- V6MnCo in Cmmm, orthorhombic, +0.75% biaxial strain in the (010) plane: PBEsol volume 12 Å³/atom
- SiSe3 in P21/m, monoclinic: vdW-DF2 volume 28 Å³/atom
- CoPd4Zn in P4/mmm, tetragonal: LDA volume 13 Å³/atom
- Zr3Co4Ge2Si2 in Immm: PBEsol volume 14 Å³/atom
- SrB2S4 in I4/m, tetragonal: PBEsol volume 19 Å³/atom; vs measured: SrB2S4 (R-3): volume 21.93 Å³/atom (diffraction)
- La4CoBiSb in Amm2, -1.5% uniaxial strain along [100]: r2SCAN+rVV10 volume 30 Å³/atom
- Pd6Se in R-3m, rhombohedral: GFN1-xTB (tight binding) volume 16 Å³/atom
- CuCrO2 in P63/mmc, +1.5% biaxial strain in the (0001) plane: rigid-ion Morse (force field) volume 12 Å³/atom; vs measured: unstrained CuCrO2 (P63/mmc): volume 10.92 Å³/atom (diffraction)
- Ru2P2SeS in P21, monoclinic: r²SCAN volume 16 Å³/atom
- Mg4PdCu2 in R-3m, rhombohedral: PBEsol volume 17 Å³/atom
- Ta6PdPt in Pm-3, +0.8% uniaxial strain along [111]: r²SCAN volume 17 Å³/atom
- Ge6H22N2O6P2 in P21/c, monoclinic: MACE-MPA-0+D3(BJ) (machine-learned potential) volume 12 Å³/atom
- Sc2AuTl in P4/mmm: HSE06 volume 21 Å³/atom
- Zr2Ni4GaSb in P-3m1, trigonal: HSE06 volume 15 Å³/atom
- Al3NAs2 in Imm2: MACE-MPA-0 (machine-learned potential) (remark: doubtful: it relaxed to a cell whose proportions differ from the given one's by over 8%) volume 18 Å³/atom
- V4Mn3 in R-3m, rhombohedral: r²SCAN volume 12 Å³/atom
- Y4AsP2Sb in Imma, orthorhombic, Imma order with 62% unlike pairs: r²SCAN volume 25 Å³/atom
- Mg2Ta2O7 in C2/m: SG4 volume 14 Å³/atom
- Cd2InSbO6 in R3, rhombohedral: PBEsol volume 13 Å³/atom
- WNi2Si2 in I4/mmm: r²SCAN volume 12 Å³/atom
- PdAl2 in Fm-3m, cubic, at 8 GPa: HSE06 volume 16 Å³/atom
- Cu2HgSiSeTe3 in Cm, Cm order with 50% unlike pairs: PBEsol volume 26 Å³/atom
- Mn2CrPd6 in Fmmm: PBEsol volume 14 Å³/atom
- TiIrCoPt in F-43m, cubic: PBEsol volume 14 Å³/atom
- Ca2AsH in P4/nmm, tetragonal: PET-OMat-S (machine-learned potential) volume 20 Å³/atom
- Hf2GeSi2 in P4/mbm: r²SCAN volume 17 Å³/atom
- C7H9N in Fdd2, orthorhombic, at 0.5 GPa: r2SCAN+D3(BJ) volume 9 Å³/atom; vs measured: C7H9N (Fdd2) at ambient pressure: volume 9.48 Å³/atom (120 K, diffraction)
- Fe2CoPt3 in Cmmm, at 5 GPa: PBEsol volume 13 Å³/atom
- ZrTiSe4 in P2/m: rVV10 volume 24 Å³/atom; vs measured: volume 23.13 Å³/atom (diffraction)
- ZrAgSn in Pnma: PBEsol volume 20 Å³/atom
- LuCuCoP2 in I-4m2, tetragonal: PET-OMat-S (machine-learned potential) volume 14 Å³/atom
- RuPtNi4Si6 in Pmm2, orthorhombic: WC volume 12 Å³/atom